[MS2] hexagonal Lu2CrN2O2 (P-6m2, #187), under an applied pressure of 3 GPa: magnetic moment per atom = 0.23 μB per atom
[r²SCAN] Pb2CoZnO4 (P4/mmm): magnetic moment per atom = 0.31 μB per atom
[PW91] cubic NiCoAl (F-43m, #216): magnetic moment per atom = 0.37 μB per atom
[r²SCAN] rhombohedral BaCu3Cr4O12 (R-3, #148): magnetic moment per atom = 0.25 μB per atom
[PBE+D3(BJ)] hexagonal VWS4 (P-6m2, #187): magnetic moment per atom = 0.12 μB per atom
[LDA] tetragonal Mg3MnTe4 (P-4m2, #115): magnetic moment per atom = 0.00 μB per atom
[PBEsol] trigonal MnCd2Zn5O8 (P3m1, #156): magnetic moment per atom = 0.30 μB per atom
[LDA] Sc2V2GeSi (P4mm): magnetic moment per atom = 0.01 μB per atom
[r²SCAN] monoclinic RbVGe3O8 (Cm, #8): magnetic moment per atom = 0.00 μB per atom
[r²SCAN+rVV10] Cd3MgCu2O6 (P31m): magnetic moment per atom = 0.17 μB per atom
[PBEsol] orthorhombic HfVO4 (Pmc21, #26): magnetic moment per atom = 0.16 μB per atom
[r²SCAN] trigonal Fe3CoPtNi (P3m1, #156), -2.25% equibiaxial strain in (0001): magnetic moment per atom = 1.80 μB per atom
[rSCAN] Bi2RuScO6 (R3): magnetic moment per atom = 0.10 μB per atom
[PBEsol] L21 Co2FeAl: magnetic moment per atom = 1.23 μB per atom [measured: saturation moment per atom = 1.35 μB (polycrystal, 4.2 K, SQUID magnetometry)]
[AM05] trigonal CoAgCu (P3m1, #156), sheared by +1.5% between the [11-20] and [0001] axes: magnetic moment per atom = 0.00 μB per atom
[PBEsol] Nb2MoVO8 (Pm), +2% uniaxial strain along [100]: magnetic moment per atom = 0.14 μB per atom